Computed values

formula; space group; system; observed; method; result
GaB5N3P3; Amm2, orthorhombic; -; -; PBE+D3(BJ); "lattice constant a 6.700 Å; unit cell dimension b 8.972 Å; unit cell dimension c 5.192 Å; mass per unit volume 2.753 g/cm³; mean NN distance 1.619 Å; minimum first-shell distance around P 1.759 Å"
Pb2SSe; P4/mmm; -1.2% biaxial strain in the (110) plane; -; DFT (LDA); "lattice constant a 4.182 Å; unit cell dimension c 5.868 Å; mass per unit volume 8.500 g/cm³; mean NN distance 2.934 Å; minimum first-shell distance around Se 2.934 Å; largest Se–ligand distance in the first coordination shell 2.978 Å"
Mo4SSe4Te3; P3m1; -; -; PBE+D3(BJ); "lattice constant a 3.341 Å; unit cell dimension c 26.02 Å; mass per unit volume 7.355 g/cm³; mean NN distance 2.559 Å; minimum first-shell distance around S 2.426 Å; largest S–ligand distance in the first coordination shell 2.426 Å"
Mo3Se2S4; -; ultrathin sheet; -; DFT (PBE); "lattice constant a 5.587 Å; mean NN distance 2.440 Å; thickness t measured between outermost atomic centres 3.450 Å"
ZrWMo; Imma, orthorhombic; -; -; DFT (PBEsol); "lattice constant a 5.318 Å; unit cell dimension b 5.365 Å; unit cell dimension c 7.551 Å; mass per unit volume 11.44 g/cm³; mean NN distance 2.818 Å; minimum first-shell distance around Mo 2.659 Å"
Ba2YTaF12; C222, orthorhombic; +2% [010] uniaxial strain; -; DFT (PBEsol); "lattice constant a 7.690 Å; unit cell dimension b 11.61 Å; unit cell dimension c 5.483 Å; mass per unit volume 5.239 g/cm³; mean NN distance 2.138 Å; minimum first-shell distance around Ba 2.615 Å"
EuRu4P12; Im-3; -; a = 8.041 Å (X-ray diffraction); PBE+U; lattice constant a 8.099 Å
Hf3Co2Ge; Fd-3m, cubic; -; -; DFT (PBE); lattice constant a 11.63 Å
orthorhombic nickel germanide; Pnma, orthorhombic; (001)-plane biaxial strain: +2%; NiGe (Pnma): a = 5.4, b = 3.45, c = 5.85 Å (powder, X-ray diffraction, on the paper's own axes); DFT (PBE); "lattice constant a 5.509 Å; unit cell dimension b 3.548 Å; unit cell dimension c 5.728 Å; mass per unit volume 7.792 g/cm³; mean NN distance 2.369 Å; minimum first-shell distance around Ni 2.369 Å"
NaLaAg2Zn2; Cm, monoclinic; -1.6% [010] uniaxial strain; -; DFT (PBEsol); "lattice constant a 10.47 Å; unit cell dimension b 4.589 Å; unit cell dimension c 7.256 Å; mass per unit volume 6.641 g/cm³; mean NN distance 2.772 Å; minimum first-shell distance around La 3.098 Å"
Ba2SbTaO6; Fm-3m; at 10 GPa; -; DFT (LDA); "lattice constant a 8.245 Å; mass per unit volume 7.980 g/cm³; mean NN distance 2.161 Å; minimum first-shell distance around Ta 1.942 Å; largest Ta–ligand distance in the first coordination shell 1.942 Å; ΔV/V -5.570 %"
theta-Al2O3; C2/m; -0.8% biaxial strain in the (001) plane; "Al2O3 (C2/m): a = 11.795, b = 2.91, c = 5.621 Å (powder, diffraction structure refinement, on the paper's own axes); unstrained Al2O3 (θ, C2/m): density = 3.56 g/cm³ (293 K)"; DFT (PBEsol); "lattice constant a 11.73 Å; unit cell dimension b 2.899 Å; unit cell dimension c 5.665 Å; mass per unit volume 3.622 g/cm³; mean NN distance 1.789 Å; minimum first-shell distance around O 1.758 Å"
NiAs-type molybdenum mononitride; -; -; MoN (hexagonal): density = 9.18 g/cm³ (theoretical (full) density); DFT (PBEsol); "lattice constant a 2.830 Å; unit cell dimension c 5.630 Å; mass per unit volume 9.354 g/cm³; mean NN distance 2.156 Å"
HfTiSe4; Cmmm; -; -; DFT (r2SCAN); "lattice constant a 8.834 Å; unit cell dimension b 8.921 Å; unit cell dimension c 3.707 Å; mass per unit volume 6.164 g/cm³; mean NN distance 2.557 Å; minimum first-shell distance around Hf 2.598 Å"
FeCoB2; Amm2, orthorhombic; -2% [100] uniaxial strain; -; DFT (PBE); "lattice constant a 2.942 Å; unit cell dimension b 2.896 Å; unit cell dimension c 7.353 Å; mass per unit volume 7.231 g/cm³; mean NN distance 1.964 Å; minimum first-shell distance around B 1.816 Å"
RhFe; Cmmm, orthorhombic; -; -; DFT (LDA); "lattice constant a 2.713 Å; unit cell dimension b 4.354 Å; unit cell dimension c 4.217 Å; mass per unit volume 10.59 g/cm³; mean NN distance 2.507 Å"
Mg2CdZn2Te5; Imm2; +1.5% biaxial strain in the (010) plane; -; DFT (r2SCAN); "lattice constant a 4.535 Å; unit cell dimension b 4.422 Å; unit cell dimension c 32.40 Å; mass per unit volume 4.752 g/cm³; mean NN distance 2.743 Å; minimum first-shell distance around Te 2.681 Å"
perite (PbBiO2Cl); -; -; a = 5.627, b = 12.425, c = 5.575 Å (diffraction, on the paper's own axes), density = 8.16 g/cm³ (perite); DFT (PBEsol); "lattice constant a 5.623 Å; unit cell dimension b 12.25 Å; unit cell dimension c 5.580 Å; mass per unit volume 8.355 g/cm³; mean NN distance 2.476 Å"
PdCoOTe; R3m, rhombohedral; -; -; DFT (PBEsol); "lattice constant a 3.170 Å; unit cell dimension c 21.54 Å; mass per unit volume 8.207 g/cm³; mean NN distance 2.097 Å"
HfZr2Nb2O10; R-3m, rhombohedral; (0001)-plane biaxial strain: +1%; -; DFT (PBE); "lattice constant a 3.612 Å; unit cell dimension c 43.35 Å; mass per unit volume 7.186 g/cm³; mean NN distance 2.176 Å; minimum first-shell distance around O 2.143 Å; largest O–ligand distance in the first coordination shell 2.563 Å"
ordered Sn0.5Si0.5C; P3m1, trigonal; (0001)-plane biaxial strain: -2.4%; -; DFT (PBE); "lattice constant a 3.268 Å; unit cell dimension c 16.65 Å; mass per unit volume 5.525 g/cm³; mean NN distance 1.977 Å; minimum first-shell distance around Si 1.857 Å; largest Si–ligand distance in the first coordination shell 1.983 Å"
IrCo3; Cmmm, orthorhombic; (001)-plane biaxial strain: +3%; -; DFT (PBEsol); "lattice constant a 5.216 Å; unit cell dimension b 7.288 Å; unit cell dimension c 2.520 Å; mass per unit volume 12.79 g/cm³; mean NN distance 2.520 Å; minimum first-shell distance around Ir 2.520 Å"
Ga2B3N4As; R3m, rhombohedral; -; -; PBE+D3(BJ); "lattice constant a 2.719 Å; unit cell dimension c 44.34 Å; mass per unit volume 5.314 g/cm³; mean NN distance 1.717 Å; minimum first-shell distance around Ga 1.836 Å; largest Ga–ligand distance in the first coordination shell 2.013 Å"
ordered W0.5Mo0.5; Cmmm, orthorhombic; (100)-plane biaxial strain: -1%; -; DFT (PBE); "lattice constant a 3.197 Å; unit cell dimension b 4.441 Å; unit cell dimension c 13.33 Å; mass per unit volume 14.72 g/cm³; mean NN distance 2.731 Å; minimum first-shell distance around Mo 2.726 Å"